Formula  Space group  Case  lab value  Theory  Remark  Result
HfTiNbVN4  P2/m  -  -  PBE  -  energy of formation -1.58 eV per atom
ZrO2  P42/nmc  +1.2% biaxial strain in the (001) plane  unstrained ZrO2 (tetragonal, P42/nmc): highest zone-centre phonon = 648 cm⁻¹ (powder, Raman spectroscopy)  SevenNet-l3i5 (machine-learned potential)  without LO-TO splitting  top optical phonon 614 cm⁻¹
CsPbI3  Pm-3m  on the lattice of CsPbBr3  -  PW91  -  computed smallest direct gap 0.808 eV
CdHgO2  P4/mmm  +3% (001) biaxial strain  -  PBE  -  strain normal to the (001) plane -3.603 %
La2PtGeO6  R-3  in the unit cell of La2PtSiO6  -  r2SCAN+rVV10  -  density of states within about 0.2 eV of the Fermi level 0.423 states/eV per atom
In3P2As  P3m1  -  -  PBEsol  -  bulk modulus 62 GPa
Mg2ZnO3  Immm  +4.5% (001) biaxial strain  -  CHGNet 0.3.0+D3(BJ) (machine-learned potential)  -  volume 10.1 Å³ per atom
1:2 ordered perovskite barium magnesium niobate  -  uniaxial strain ε = -2.4% along [0001]  -  r2SCAN+rVV10  -  hole mass (harmonic mean over directions) 1.362 m_e
GdNiSb  F-43m  -  -  HSE06  -  net moment 2.33 μB per atom
CuBiS2  P3m1  -  CuBiS2 (Pnma): band gap = 1.65 eV (approximate value)  PBE  -  computed band gap 0.00 eV
Ga3AlN4  Pm  +2% (001) biaxial strain  -  PBEsol  -  volume 11.4 Å³ per atom
1T-HfSe2  P-3m1  -0.8% biaxial strain in the (0001) plane  HfSe2 (P-3m1): band gap = 1.13 eV (n-type)  rVV10  -  computed band gap 0.20 eV
L21 TiFe2Sn  -  +1% (001) biaxial strain  -  LAK  -  computed band gap 0.68 eV
Pb2NBr  R-3m  in the unit cell of Pb2NI  -  r2SCAN  -  density of states within about 0.2 eV of the Fermi level 0.088 states/eV per atom
In3PAs2  C222  -  -  PBEsol+D3(BJ)  doubtful: it includes the strain energy of another functional's geometry  energy relative to the C2221 order 1.242 meV/atom
IrCo3Si4  R3  -2% biaxial strain in the (0001) plane  -  PBE  -  lattice constant a 6.276 Å; lattice constant c 7.995 Å; density 8.793 g/cm³; mean distance to the nearest neighbour 2.334 Å; shortest distance from Si to its first shell of neighbours 2.325 Å; longest distance from Si to its first shell of neighbours 2.908 Å